DFT results

Compound	Symmetry	experiment	Method	Remark	Result
ZnCd2HgSb4	No. 7	-	HSE06 hybrid DFT	-	calculated least direct gap 0.64 eV; density 7.17 g/cm³
W2Sr2O7	No. 15	-	r²SCAN+U	-	calculated least direct gap 1.25 eV
ZnBaSiO4	No. 33	-	r2SCAN meta-GGA	-	calculated least direct gap 4.34 eV
Hg3ZnS4	I-42m	-	HSE06 hybrid DFT	-	calculated least direct gap 1.01 eV
LiPaTcBi	F-43m	-	HSE06 hybrid DFT	-	calculated least direct gap 0.79 eV; density 11.88 g/cm³; energy above competing phases 254 meV/atom
ErBO3	No. 167	-	HSE06 hybrid DFT	4f levels left out	calculated least direct gap 7.33 eV
SiTe2	No. 122	-	r2SCAN meta-GGA	-	calculated least direct gap 1.78 eV
Na2ZnSnSe4	I-42m	-	r2SCAN meta-GGA	-	calculated least direct gap 2.15 eV
HgLiPS4	No. 82	-	r²SCAN+rVV10	-	calculated least direct gap 2.66 eV
PdBr2	No. 58	-	HSE06 hybrid DFT	-	calculated least direct gap 2.33 eV
V2Cd3O8	No. 14	-	HSE06 hybrid DFT	-	calculated least direct gap 4.55 eV
W2In3Se7	No. 174	-	HSE06 hybrid DFT	-	calculated least direct gap 1.77 eV
MgSnVO3F3	P21	-	r²SCANh	-	calculated least direct gap 2.35 eV; density 4.90 g/cm³; energy above competing phases 14 meV/atom
K2SeS4	No. 92	-	HSE06 hybrid DFT	-	calculated least direct gap 2.36 eV
Ca(OF2)2(PF6)2	P-1	-	HSE06 hybrid DFT	-	calculated least direct gap 6.22 eV
Cs2OTe2	No. 9	-	r²SCAN+rVV10	-	calculated least direct gap 1.52 eV
bcc SF6	Im-3m	-	HSE06 hybrid DFT	-	calculated least direct gap 8.58 eV
MgSb2Te4	No. 166	-	HSE06 hybrid DFT	-	calculated least direct gap 0.56 eV
BeSiO3	R-3c	-	HSE06 hybrid DFT	-	calculated least direct gap 8.25 eV; density 3.91 g/cm³; energy above competing phases 282 meV/atom
Mg2TlSbO6	No. 146	-	HSE06 hybrid DFT	-	calculated least direct gap 3.24 eV
SnNb2O6	C2/c	-	HSE06 hybrid DFT	-	calculated least direct gap 2.63 eV
Zn3GeP2Se2	No. 122	-	HSE06 hybrid DFT	-	calculated least direct gap 1.57 eV; calculated band gap with spin-orbit coupling 1.48 eV
Na2PO3	No. 12	-	HSE06 hybrid DFT	-	calculated least direct gap 6.75 eV
AuAg3Sb4Te4	No. 7	-	HSE06 hybrid DFT	-	calculated least direct gap 0.73 eV
MnKHTe	No. 156	-	HSE06 hybrid DFT	-	calculated least direct gap 3.45 eV
In2UN4	Fd-3m	-	r2SCAN meta-GGA	-	calculated least direct gap 0.57 eV
InScCdO4	No. 62	-	r2SCAN meta-GGA	-	calculated least direct gap 2.19 eV
SiO2	No. 15	SiO2 (P42/mnm): optical gap = 8.75 eV (single crystal, 290 K, optical absorption threshold); SiO2 (α-tridymite): density = 2.27 g/cm³ (298 K)	PBE0	-	calculated least direct gap 8.51 eV; density 2.93 g/cm³; energy above competing phases 53 meV/atom
wurtzite InN	-	band gap = 0.7 eV (photoluminescence), density = 6810 kg/m³, or 6.81 g/cm³ (wurtzite, 300 K)	HSE06 hybrid DFT	-	calculated least direct gap 0.71 eV; density 6.92 g/cm³; energy above competing phases 74 meV/atom
LaScO3	R3c	LaScO3 (Pnma): band gap = 6.0 eV (onset of optical conductivity)	HSE06 hybrid DFT	-	calculated least direct gap 5.87 eV; calculated band gap with spin-orbit coupling 5.87 eV
SrAl2O4	C2	SrAl2O4 (P21): band gap = 6.5 eV	HSE06 hybrid DFT	-	calculated least direct gap 6.05 eV; calculated band gap with spin-orbit coupling 5.90 eV
TaCuSe2	No. 186	-	r²SCANh	-	calculated least direct gap 1.59 eV; density 8.99 g/cm³; energy above competing phases 81 meV/atom